DFT results

Crystal; Space group; System; Theory; Remark; Result; experiment
Si4TeS2; Pmn21; temperature: 300; Boltzmann equation in r²SCAN+rVV10; -; "BTE-calculated mean phonon thermal conductivity κph at room temperature using the r²SCAN functional 8.72 W m⁻¹ K⁻¹; lattice thermal conductivity along the least conductive direction at room temperature (BTE, r2SCAN) 1.51 W m⁻¹ K⁻¹; ratio of κL in the most conductive direction to that in the least conductive at room temperature (Boltzmann transport, r²SCAN) 11.70; mean phonon Γ/ω at room temperature (r2SCAN BTE) 0.68 %; r2SCAN BTE coherent share of κ_lat at room temperature 0.88 %"; -
PdGeS; P213, cubic; temperature: 300; Boltzmann equation in r²SCAN+rVV10; -; "BTE-calculated mean phonon thermal conductivity κph at room temperature using the r²SCAN functional 19.95 W m⁻¹ K⁻¹; lattice thermal conductivity along the least conductive direction at room temperature (BTE, r2SCAN) 19.95 W m⁻¹ K⁻¹; ratio of κL in the most conductive direction to that in the least conductive at room temperature (Boltzmann transport, r²SCAN) 1.00; mean phonon Γ/ω at room temperature (r2SCAN BTE) 0.40 %; r2SCAN BTE coherent share of κ_lat at room temperature 1.00 %"; -
Mg3H4O; P3m1, trigonal; temperature: 300; Boltzmann equation in r²SCAN+rVV10; -; "BTE-calculated mean phonon thermal conductivity κph at room temperature using the r²SCAN functional 18.68 W m⁻¹ K⁻¹; lattice thermal conductivity along the least conductive direction at room temperature (BTE, r2SCAN) 1.00 W m⁻¹ K⁻¹; lattice thermal conductivity anisotropy κ_max/κ_min at room temperature (dispersion-corrected r2SCAN) 27.5; mode-averaged phonon linewidth normalized by frequency at room temperature in r2SCAN with van der Waals corrections 1.4 %; r2SCAN BTE coherent share of κ_lat at room temperature 1.00 %"; -
ZnInPS; R3m, rhombohedral; temperature: 300, grain: 20; Boltzmann equation in r²SCAN+rVV10; -; "BTE-calculated mean phonon thermal conductivity κph at room temperature using the r²SCAN functional 15.42 W m⁻¹ K⁻¹; lattice thermal conductivity along the least conductive direction at room temperature (BTE, r2SCAN) 14.67 W m⁻¹ K⁻¹; ratio of κL in the most conductive direction to that in the least conductive at room temperature (Boltzmann transport, r²SCAN) 1.15; mean phonon Γ/ω at room temperature (r2SCAN BTE) 1.93 %; r2SCAN BTE coherent share of κ_lat at room temperature 0.51 %; average lattice thermal conductivity at room temperature for a grain size of 20 nm (r2SCAN+rVV10) 2.84 W m⁻¹ K⁻¹"; -
InSbTe; Pnma, orthorhombic; temperature: 300; Boltzmann equation in r²SCAN; -; "BTE-calculated mean phonon thermal conductivity κph at room temperature using the r²SCAN functional 3.63 W m⁻¹ K⁻¹; lattice thermal conductivity along the least conductive direction at room temperature (BTE, r2SCAN) 1.35 W m⁻¹ K⁻¹; ratio of κL in the most conductive direction to that in the least conductive at room temperature (Boltzmann transport, r²SCAN) 5.12; mean phonon Γ/ω at room temperature (r2SCAN BTE) 0.80 %; r2SCAN BTE coherent share of κ_lat at room temperature 1.00 %"; -
β-Zn3(PO4)2; -; temperature: 300; Boltzmann equation in r²SCAN; -; "BTE-calculated mean phonon thermal conductivity κph at room temperature using the r²SCAN functional 1.40 W m⁻¹ K⁻¹; lattice thermal conductivity along the least conductive direction at room temperature (BTE, r2SCAN) 1.30 W m⁻¹ K⁻¹; ratio of κL in the most conductive direction to that in the least conductive at room temperature (Boltzmann transport, r²SCAN) 1.23; mean phonon Γ/ω at room temperature (r2SCAN BTE) 4.86 %; r2SCAN BTE coherent share of κ_lat at room temperature 43.04 %"; -
PbSnSe2 (lead tin selenide); P21/c, monoclinic; temperature: 300; Boltzmann equation in r²SCAN+rVV10; -; "BTE-calculated mean phonon thermal conductivity κph at room temperature using the r²SCAN functional 1.02 W m⁻¹ K⁻¹; lattice thermal conductivity along the least conductive direction at room temperature (BTE, r2SCAN) 0.59 W m⁻¹ K⁻¹; ratio of κL in the most conductive direction to that in the least conductive at room temperature (Boltzmann transport, r²SCAN) 2.37; mean phonon Γ/ω at room temperature (r2SCAN BTE) 2.90 %; r2SCAN BTE coherent share of κ_lat at room temperature 10.45 %"; -
BaSrSi; F-43m; temperature: 300; Boltzmann equation in r²SCAN+rVV10; -; "BTE-calculated mean phonon thermal conductivity κph at room temperature using the r²SCAN functional 4.01 W m⁻¹ K⁻¹; lattice thermal conductivity along the least conductive direction at room temperature (BTE, r2SCAN) 4.01 W m⁻¹ K⁻¹; ratio of κL in the most conductive direction to that in the least conductive at room temperature (Boltzmann transport, r²SCAN) 1.00; mode-averaged phonon linewidth normalized by frequency at room temperature in r2SCAN with van der Waals corrections 2.8 %; r2SCAN BTE coherent share of κ_lat at room temperature 2.77 %"; -
sulvanite Cu3TaTe4; -; temperature: 300; Boltzmann equation in r²SCAN; -; "BTE-calculated mean phonon thermal conductivity κph at room temperature using the r²SCAN functional 4.42 W m⁻¹ K⁻¹; lattice thermal conductivity along the least conductive direction at room temperature (BTE, r2SCAN) 4.42 W m⁻¹ K⁻¹; ratio of κL in the most conductive direction to that in the least conductive at room temperature (Boltzmann transport, r²SCAN) 1.00; mean phonon Γ/ω at room temperature (r2SCAN BTE) 1.27 %; r2SCAN BTE coherent share of κ_lat at room temperature 0.98 %"; -
PbSnS2 (lead tin sulfide); P21/m, monoclinic; temperature: 300; Boltzmann equation in r²SCAN+rVV10; -; "BTE-calculated mean phonon thermal conductivity κph at room temperature using the r²SCAN functional 1.27 W m⁻¹ K⁻¹; lattice thermal conductivity along the least conductive direction at room temperature (BTE, r2SCAN) 0.80 W m⁻¹ K⁻¹; ratio of κL in the most conductive direction to that in the least conductive at room temperature (Boltzmann transport, r²SCAN) 2.47; mean phonon Γ/ω at room temperature (r2SCAN BTE) 3.52 %; r2SCAN BTE coherent share of κ_lat at room temperature 15.33 %"; PbSnS2 (alloy, Pnma): thermal conductivity = 0.4 W/(m K) (95% dense, 295 K, laser flash)
Hg2CdZnS4 (mercury cadmium zinc sulfide); I-42m, tetragonal; temperature: 300; Boltzmann equation in r²SCAN+rVV10; -; "BTE-calculated mean phonon thermal conductivity κph at room temperature using the r²SCAN functional 1.06 W m⁻¹ K⁻¹; lattice thermal conductivity along the least conductive direction at room temperature (BTE, r2SCAN) 0.68 W m⁻¹ K⁻¹; ratio of κL in the most conductive direction to that in the least conductive at room temperature (Boltzmann transport, r²SCAN) 1.85; mode-averaged phonon linewidth normalized by frequency at room temperature in r2SCAN with van der Waals corrections 4.1 %; r2SCAN BTE coherent share of κ_lat at room temperature 12.87 %"; -
ordered GaSb0.5P0.5; I-42d, tetragonal; temperature: 300; Boltzmann equation in r²SCAN+rVV10; -; "BTE-calculated mean phonon thermal conductivity κph at room temperature using the r²SCAN functional 27.93 W m⁻¹ K⁻¹; lattice thermal conductivity along the least conductive direction at room temperature (BTE, r2SCAN) 25.35 W m⁻¹ K⁻¹; ratio of κL in the most conductive direction to that in the least conductive at room temperature (Boltzmann transport, r²SCAN) 1.15; mean phonon Γ/ω at room temperature (r2SCAN BTE) 0.45 %; r2SCAN BTE coherent share of κ_lat at room temperature 0.48 %"; -
Se2S; C2; temperature: 300; Boltzmann equation in r²SCAN+rVV10; relaxed again to a volume 9% smaller than its try's; "BTE-calculated mean phonon thermal conductivity κph at room temperature using the r²SCAN functional 1.77 W m⁻¹ K⁻¹; lattice thermal conductivity along the least conductive direction at room temperature (BTE, r2SCAN) 0.63 W m⁻¹ K⁻¹; ratio of κL in the most conductive direction to that in the least conductive at room temperature (Boltzmann transport, r²SCAN) 6.03; mean phonon Γ/ω at room temperature (r2SCAN BTE) 3.00 %; r2SCAN BTE coherent share of κ_lat at room temperature 2.82 %"; -
LiGaGe2N4; Pmn21, orthorhombic; temperature: 300; Boltzmann equation in r²SCAN; -; "BTE-calculated mean phonon thermal conductivity κph at room temperature using the r²SCAN functional 65.98 W m⁻¹ K⁻¹; r2SCAN phonon thermal conductivity κph in the direction of poorest heat conduction at room temperature 52.5 W m⁻¹ K⁻¹; ratio of κL in the most conductive direction to that in the least conductive at room temperature (Boltzmann transport, r²SCAN) 1.43; mean phonon Γ/ω at room temperature (r2SCAN BTE) 0.33 %; r2SCAN BTE coherent share of κ_lat at room temperature 0.22 %"; -
CaB2O4-I; -; temperature: 300; Boltzmann equation in r²SCAN; -; "BTE-calculated mean phonon thermal conductivity κph at room temperature using the r²SCAN functional 4.29 W m⁻¹ K⁻¹; r2SCAN phonon thermal conductivity κph in the direction of poorest heat conduction at room temperature 2.12 W m⁻¹ K⁻¹; r2SCAN anisotropy ratio (max/min) of the lattice thermal conductivity κL at room temperature 3.9; mean phonon Γ/ω (r2SCAN, 300 K) 3.7 %; r2SCAN BTE coherent share of κ_lat at room temperature 11.05 %"; -
Mg4Cd2SeS5; P3m1; temperature: 300; Boltzmann equation in r²SCAN; -; "BTE-calculated mean phonon thermal conductivity κph at room temperature using the r²SCAN functional 8.99 W m⁻¹ K⁻¹; r2SCAN phonon thermal conductivity κph in the direction of poorest heat conduction at room temperature 3.01 W m⁻¹ K⁻¹; r2SCAN anisotropy ratio (max/min) of the lattice thermal conductivity κL at room temperature 4; mean phonon Γ/ω (r2SCAN, 300 K) 1.2 %; r2SCAN BTE coherent share of κ_lat at room temperature 1.65 %"; -